crystal; space group; case; theory; remark; result; measured
ordered PbHf0.5Ti0.5O3; P4mm, No. 99; -; PBEsol; -; "elastic constant C13 88.72 GPa; elastic constant C33 149.0 GPa; elastic constant C44 31.28 GPa; Poisson's ratio (Hill average) 0.325; longitudinal speed of sound in a polycrystal 4.648 km/s; transverse speed of sound in a polycrystal 2.366 km/s"; -
Ag2AlGaS4; I-4; -; PBE; -; "elastic constant C13 53.14 GPa; elastic constant C33 76.08 GPa; elastic constant C44 26.14 GPa"; -
InBN2; P-4m2, No. 115; -; PBE; -; "elastic constant C13 140.3 GPa; elastic constant C33 403.6 GPa; elastic constant C44 112.2 GPa; Poisson's ratio (Hill average) 0.273; longitudinal speed of sound in a polycrystal 7.475 km/s; transverse speed of sound in a polycrystal 4.179 km/s"; -
delta-WN; -; -; r2SCAN; -; "elastic constant C13 281.6 GPa; elastic constant C33 728.5 GPa; elastic constant C44 126.2 GPa; Poisson's ratio (Hill average) 0.303; longitudinal speed of sound in a polycrystal 6.314 km/s; transverse speed of sound in a polycrystal 3.355 km/s"; -
Hg3SSeTe; P3m1; on the lattice of Cd3SSeTe; PBE; doubtful; "elastic constant C13 33.59 GPa; elastic constant C33 75.87 GPa; elastic constant C44 10.81 GPa"; -
AlHf; P4/mmm, No. 123; same cell size and shape as TiAl; PBEsol; -; "elastic constant C13 158.8 GPa; elastic constant C33 253.7 GPa; elastic constant C44 158.7 GPa; Poisson's ratio (Hill average) 0.308; longitudinal speed of sound in a polycrystal 5.394 km/s; transverse speed of sound in a polycrystal 2.843 km/s"; -
AgLi5O2S; P4/mmm, No. 123; -; PBEsol; -; "elastic constant C13 41.93 GPa; elastic constant C33 124.1 GPa; elastic constant C44 13.23 GPa"; -
ZnGeN2; R-3m, No. 166; -; optB88-vdW; -; "elastic constant C13 84.89 GPa; elastic constant C33 419.9 GPa; elastic constant C44 82.03 GPa; Poisson's ratio (Hill average) 0.251; longitudinal speed of sound in a polycrystal 7.170 km/s; transverse speed of sound in a polycrystal 4.135 km/s"; -
Mg2CaSb2; P-3m1, No. 164; -; r2SCAN; -; "elastic constant C13 21.83 GPa; elastic constant C33 74.42 GPa; elastic constant C44 30.26 GPa; Poisson's ratio (Hill average) 0.225; longitudinal speed of sound in a polycrystal 4.622 km/s; transverse speed of sound in a polycrystal 2.754 km/s"; longitudinal speed of sound 4.33 km/s (polycrystal), transverse speed of sound 2.716 km/s (polycrystal)
HfPI; P3m1, No. 156; -; vdW-DF2; -; "elastic constant C13 6.87 GPa; elastic constant C33 29.46 GPa; elastic constant C44 5.28 GPa; Poisson's ratio (Hill average) 0.264"; -
ordered Sn0.5Ge0.5; P-3m1, No. 164; -; r2SCAN; -; "elastic constant C13 27.87 GPa; elastic constant C33 116.2 GPa; elastic constant C44 25.33 GPa; Poisson's ratio (Hill average) 0.279; Vickers hardness (empirical estimate) 3.993 GPa; longitudinal speed of sound in a polycrystal 3.969 km/s"; -
AlInO3; R-3c, No. 167; -; PBEsol; -; "elastic constant C13 94.02 GPa; elastic constant C33 302.0 GPa; elastic constant C44 91.85 GPa; Poisson's ratio (Hill average) 0.332; longitudinal speed of sound in a polycrystal 6.808 km/s; transverse speed of sound in a polycrystal 3.413 km/s"; -
SnSiC2; P3m1; -; PBEsol; -; "elastic constant C13 63.02 GPa; elastic constant C33 411.3 GPa; elastic constant C44 96.19 GPa"; -
YKF2I2; R3m, No. 160; -; PBE+D3(BJ); -; "elastic constant C13 11.94 GPa; elastic constant C33 42.11 GPa; elastic constant C44 10.35 GPa; Poisson's ratio (Hill average) 0.354"; -
Al2AsBi; P3m1, No. 156; -; PBE; doubtful; "elastic constant C13 23.05 GPa; elastic constant C33 106.2 GPa; elastic constant C44 22.07 GPa"; -
Al3As2Sb; I-4m2, No. 119; -; LDA; -; "elastic constant C13 49.63 GPa; elastic constant C33 100.8 GPa; elastic constant C44 48.76 GPa"; -
AlLaCaO4; I4mm, No. 107; -; PBEsol; -; "elastic constant C13 125.5 GPa; elastic constant C33 258.4 GPa; elastic constant C44 97.81 GPa; Poisson's ratio (Hill average) 0.269; longitudinal speed of sound in a polycrystal 7.350 km/s; transverse speed of sound in a polycrystal 4.130 km/s"; -
Zn2Mg5O7; I4/mmm, No. 139; -; PBE; -; "elastic constant C13 106.5 GPa; elastic constant C33 259.3 GPa; elastic constant C44 120.9 GPa"; -
YGa2InN4; P3m1, No. 156; -; PBEsol; -; "elastic constant C13 94.94 GPa; elastic constant C33 263.3 GPa; elastic constant C44 17.46 GPa"; -
Al2AsSb; P-4m2; -; RPBE; -; "elastic constant C13 37.57 GPa; elastic constant C33 85.86 GPa; elastic constant C44 41.36 GPa; Poisson's ratio (Hill average) 0.242; Vickers hardness (empirical estimate) 5.047 GPa; longitudinal speed of sound in a polycrystal 5.093 km/s"; -
AlB2-type Al2Th; -; -; PBEsol; -; "elastic constant C13 67.26 GPa; elastic constant C33 102.3 GPa; elastic constant C44 82.45 GPa; Poisson's ratio (Hill average) 0.224; longitudinal speed of sound in a polycrystal 5.013 km/s; transverse speed of sound in a polycrystal 2.989 km/s"; -
Al3P2As; P3m1, No. 156; -; PBE+D3; -; "elastic constant C13 39.60 GPa; elastic constant C33 159.7 GPa; elastic constant C44 40.20 GPa"; -
ordered Sc0.5Ga0.5BN2; P-42m, No. 111; -; PBEsol; -; "elastic constant C13 165.8 GPa; elastic constant C33 470.6 GPa; elastic constant C44 51.89 GPa; Poisson's ratio (Hill average) 0.344; longitudinal speed of sound in a polycrystal 8.771 km/s; transverse speed of sound in a polycrystal 4.279 km/s"; -
Be2CaN2; P-3m1, No. 164; -; PBEsol; -; "elastic constant C13 78.66 GPa; elastic constant C33 425.3 GPa; elastic constant C44 155.6 GPa; Poisson's ratio (Hill average) 0.158; longitudinal speed of sound in a polycrystal 10.65 km/s; transverse speed of sound in a polycrystal 6.790 km/s"; -
TiNbN2; P4/mmm, No. 123; -; r2SCAN; -; "elastic constant C13 147.3 GPa; elastic constant C33 656.9 GPa; elastic constant C44 126.1 GPa; Poisson's ratio (Hill average) 0.275; longitudinal speed of sound in a polycrystal 8.823 km/s; transverse speed of sound in a polycrystal 4.912 km/s"; -
2H-Ag; -; -; PBE; -; "elastic constant C13 62.70 GPa; elastic constant C33 156.5 GPa; elastic constant C44 25.88 GPa; Poisson's ratio (Hill average) 0.356; longitudinal speed of sound in a polycrystal 3.620 km/s; transverse speed of sound in a polycrystal 1.714 km/s"; Ag (Fm-3m): Poisson's ratio 0.37 (polycrystal, 295 K), longitudinal speed of sound 3690 m/s, or 3.69 km/s (polycrystal), transverse speed of sound 1.61 km/s (isotropic)
TiTaN2; R-3m; -; PBE; -; "elastic constant C13 221.9 GPa; elastic constant C33 458.8 GPa; elastic constant C44 207.7 GPa; Poisson's ratio (Hill average) 0.269; longitudinal speed of sound in a polycrystal 7.009 km/s; transverse speed of sound in a polycrystal 3.940 km/s"; -